barium iron niobate (Ba2FeNbO6) in P4/mmm, no. 123, lanthanum replacing barium (LaBa), 25% La-doped
functional: PBEsol
remark: not the ground state
density of states within about 0.4 eV of the Fermi level: 0.252 states/eV per atom
spin polarisation near the Fermi level: -47.36 %
net spin moment of the cell: 7.906 μB
largest spin moment on one atom: 3.230 μB

Ge5 Si4 Sn1 in Cm, no. 8, neutral germanium interstitial (Ge_{i}), 30 atoms per supercell, pure elements as reference
functional: LDA
defect formation energy: 2.9 eV

iridium ditelluride (IrTe2) in C2/m, no. 12, (110) face, film thickness 9.3 Å
functional: PBEsol
work function: 5.0 eV
measured: IrTe2 (P-3m1): work function = 5.3 eV (single crystal, (001) face, 298 K, photoemission secondary-electron edge)

WMo4 intermetallic in I4/m, no. 87, (110) face, film thickness 14.8 Å
functional: LDA
work function: 4.2 eV

tantalum niobium nitride (TaNb4N5) in I4/m, no. 87, (001) face, film thickness 6.5 Å
functional: PBE
work function: 3.1 eV

BP in P63/mmc, sheet, 2 layers
functional: LDA
mean electron mass: 0.07 electron masses

In2Al3P5 in Imm2, (100) surface, 4.0 Å film
functional: PBEsol
surface energy: 0.7 J/m²

PdNi2 intermetallic in P-3m1, no. 164, (10-10) face, film thickness 11.4 Å
functional: PBE
remark: doubtful
net moment: 0.6 μB per atom

WSeTe in P-3m1, sheet, 3 layers
functional: LDA
calculated band gap: 0.6 eV

Ge11 Si1 in P3m1, no. 156, thallium replacing silicon (TlSi), 1-in-4 replacement
functional: PBE
remark: doubtful
substitution energy: 1.2 eV

calcium phosphide (Ca2P) in R-3m, no. 166, (11-20) face, film thickness 18.7 Å
functional: PBEsol
work function: 3.0 eV

Mg3ZnO4 in Pmm2, Cl substituting for O (site 4 of 4), 1 in 16
functional: PW91
calculated widest gap near the Fermi level: 1.949 eV
calculated gap between filled and empty levels: 0.000 eV

Ga2 N1 P1 (11-20) surface in P3m1, no. 156, film thickness 5.3 Å
functional: PBEsol
remark: doubtful: it includes the strain energy of another functional's geometry
surface energy: 0.7 J/m²

CoFe intermetallic in Cmmm, no. 65, (010) face, film thickness 11.9 Å
functional: PBEsol
surface energy: 2.6 J/m²

AgSn2 intermetallic in Fm-3m, no. 225, (111) face, film thickness 3.9 Å
functional: PBE
work function: 4.2 eV

scandium indium aluminum oxide (ScInAl2O6) in R3, no. 146, yttrium replacing scandium (YSc), 1-in-4 replacement
functional: MACE-MPA-0 (machine-learned potential)
substitution energy: 0.1 eV

Ge4 Si1 Sn3 in P-43m, no. 215
functional: PET-OMat-S (machine-learned potential)
volume: 28 Å³ per atom

C1 Ge1 Pb1 Si1 in R3m, no. 160
functional: PET-OMat-S (machine-learned potential)
elastic constant C44: 23.02 GPa
Poisson's ratio (Hill average): 0.278
longitudinal speed of sound in a polycrystal: 4.297 km/s
transverse speed of sound in a polycrystal: 2.382 km/s
elastic Debye temperature: 288.9 K

Bi2 Sb2 Se3 Te3 in Cm, no. 8, neutral tellurium vacancy (VTe) (site 3 of 3), supercell of 30 atoms
functional: PBE+D3(BJ)
calculated widest gap near the Fermi level: 0.394 eV
calculated gap between filled and empty levels: 0.394 eV

zirconium tin sulfide (ZrSnS4) in P2/m, no. 10, two-dimensional structure, number of layers: 2
functional: rev-vdW-DF2
electron affinity: 6.5 eV

lanthanum indium gallium oxide (La2InGaO6) in R-3, no. 148
functional: LDA (VWN)
hole mass (harmonic mean over directions): 1.480 m_e

MnP-type nickel monosilicide (100) surface, film thickness 10.3 Å
functional: PBEsol
density of states within about 0.2 eV of the Fermi level: 0.416 states/eV per atom

CuNiS2 in P3m1
functional: PBEsol
density of states within about 0.4 eV of the Fermi level: 0.516 states/eV per atom

Al1 As1 In1 P1 (11-20) surface in R3m, no. 160, film thickness 6.2 Å
functional: PBE
surface energy: 0.6 J/m²

CoAl, (110) film, about 8 Å thick
functional: PBE
density of states within about 0.2 eV of the Fermi level: 0.707 states/eV per atom

monoclinic LiYO2 (010) surface, film thickness 15.2 Å
functional: PBE
electron affinity: 1.5 eV

γ-TiCu (100) surface in P4/nmm, no. 129, film thickness 4.7 Å
functional: PBE
work function: 3.7 eV

HgTe, (110) film, about 7 Å thick, with Se for the outermost Te
functional: HSE06@PBE
calculated band gap: 1.0 eV

indium yttrium aluminum nitride (InYAl2N4) in P-42m, no. 111, neutral aluminum-on-yttrium antisite defect (AlY), 32 atoms per supercell, pure elements as reference
functional: PBE
defect formation energy: -0.1 eV

L10 MnGa (110) surface, film thickness 11.3 Å
functional: LDA
work function: 4.8 eV

CdSnP2 in P3m1, (11-20) surface, 6.2 Å film
functional: PBEsol
electron affinity: 5.2 eV
measured: CdSnP2 (chalcopyrite, I-42d): electron affinity = 4.41 eV

potassium phosphide (K3P) in P63/mmc, no. 194, (0001) face, film thickness 14.6 Å
functional: LDA
ionization potential: 2.3 eV